First-principles data

strontium oxide [P63/mmc], initially P63/mmc; GW (G₀W₀@PBE); theoretical energy gap: 4.15 eV; vs lab value: SrO (Fm-3m): band gap 5.77 eV
CdHfO3 [Pnma]; AM05; theoretical energy gap: 2.49 eV
ordered GaP0.5Sb0.5 [P-4m2]; LDA; theoretical energy gap: 0.18 eV
Zr2As3PS12 [Pm]; HSE06@PBE; theoretical energy gap: 2.17 eV
SnGeSeTe [Pmc21], +1% isotropic strain within the (100) plane; mBJ; theoretical energy gap: 0.73 eV
ordered Ga0.75Al0.25Bi [R3m], at the lattice parameters of Ga3AlSb4; PBEsol; theoretical energy gap: 0.00 eV
Rb2GeSe3 [C2/m], -2.4% [001] uniaxial strain, lateral dimensions fixed; LDA; theoretical energy gap: 1.22 eV
In3Ga2Al3P8 [Cm], -1.5% biaxial strain in the (001) plane; SCAN; theoretical energy gap: 1.52 eV
CdAl2HfO6 [P-3m1], +1.5% isotropic strain within the (0001) plane; HSE06@PBE; theoretical energy gap: 3.40 eV
SrHfC4 [C2/m]; RPBE; theoretical energy gap: 0.00 eV
CdSiCS [P3m1], -0.5% strain applied along the [0001] axis; GW (G₀W₀@PBEsol); theoretical energy gap: 1.53 eV
AgYSe2 [P3m1]; HSE06@PBE; theoretical energy gap: 1.70 eV
PdTi3Ge2Si2 [Pm]; PBE; theoretical energy gap: 0.00 eV
In2GaP3 [P3m1]; GW (G₀W₀@PBE); theoretical energy gap: 1.23 eV
ordered Sn0.25Ge0.625Si0.125 [I-42m], -2% isotropic strain within the (001) plane; TPSS; theoretical energy gap: 0.00 eV
AlGa2P3 [Imm2]; PBE; theoretical energy gap: 1.72 eV
SnSSe [P63mc]; r2SCAN+rVV10; theoretical energy gap: 0.00 eV; vs lab value: SnSSe (alloy, P-3m1): band gap 1.59 eV (nanostructure, diffuse reflectance)
Ce2SnPbO6 [R3]; HSE06; theoretical energy gap: 2.53 eV
Pb2TiSnO6 [P4/mmm]; PBE0; theoretical energy gap: 3.77 eV
ZrMo5N6 [C2/m], on the lattice of ZrTi5N6; PBE; theoretical energy gap: 0.00 eV
lanarkite (Pb2SO5); PBEsol; theoretical energy gap: 3.11 eV
K2TaNbO6 [P4/mmm], under +5.4% shear between [001] and [100]; PBEsol0; theoretical energy gap: 3.52 eV; vs lab value: unstrained KTa0.5Nb0.5O3 (alloy): band gap 3.6 eV
akimotoite (magnesium metasilicate); PBEsol; theoretical energy gap: 6.03 eV; vs lab value: MgSiO3 (enstatite, Pbca): band gap 8.8 eV (300 K, normal-incidence specular reflectance)
La2SSe2 [P-6m2], (10-10) plane strained biaxially by +2.4%, remaining dimensions unchanged; r2SCAN; theoretical energy gap: 1.57 eV
PbAl2SiO6 [P-3m1]; LAK; theoretical energy gap: 0.19 eV
ordered Mg0.5Hg0.5Te [P3m1]; r2SCAN+D4; theoretical energy gap: 0.64 eV
GeSi2 [C2/m], -1.5% isotropic strain within the (001) plane; HSE06; theoretical energy gap: 0.99 eV
BiSb3Se6 [R3m], -1.5% isotropic strain within the (0001) plane; PBE+D3(BJ); theoretical energy gap: 0.00 eV
Th3Ge2 [P4/mbm]; r2SCAN+SOC; theoretical energy gap: 0.00 eV
HfNBr [Pmmn], at 2 GPa; GLLB-SC; theoretical energy gap: 3.75 eV
ScBN2 [R-3m]; PBE; theoretical energy gap: 0.00 eV
MgZn4S3Se2 [R3m]; HSE06; theoretical energy gap: 2.89 eV